{"compound": "antifluorite magnesium germanide", "system": "r2SCAN-optimized structure", "lab value": "smallest direct gap = 1.64 eV", "method": "r2SCAN0", "computed minimum direct energy gap [eV]": 2.63}
{"compound": "B2 YMg", "space_group": "Pm-3m, cubic", "lab value": "bulk modulus = 42 GPa (Voigt average from measured stiffnesses)", "method": "HSEsol", "compression modulus [GPa]": 46}
{"compound": "double perovskite strontium aluminum niobate", "method": "HSEsol", "computed band-gap energy [eV]": 4.61}
{"compound": "rocksalt europium sulfide", "space_group": "Fm-3m, cubic", "lab value": "volume = 26.58 Å³/atom (diffraction)", "method": "BEEF-vdW", "cell volume per atom [Å³ per atom]": 26.3}
{"compound": "orthorhombic Ba2InSbSe5", "space_group": "Cmc2_1, orthorhombic", "lab value": "volume = 29.56 Å³/atom (153 K, diffraction)", "method": "SCAN", "cell volume per atom [Å³ per atom]": 30.5}
{"compound": "xenotime yttrium phosphate", "space_group": "I4_1/amd, tetragonal", "lab value": "volume = 11.94 Å³/atom (diffraction)", "method": "RPBE", "cell volume per atom [Å³ per atom]": 12.7}
{"compound": "tetragonal palladium sulfide", "lab value": "band gap = 1.6 eV (approximate, n-type)", "method": "SCAN", "computed band-gap energy [eV]": 0.20}
{"compound": "alpha′-NaV2O5", "lab value": "static permittivity = 10.2 (single crystal, along a, far-infrared interference fringes at 1.2 THz)", "method": "PBE+D3", "static εr": 11.9}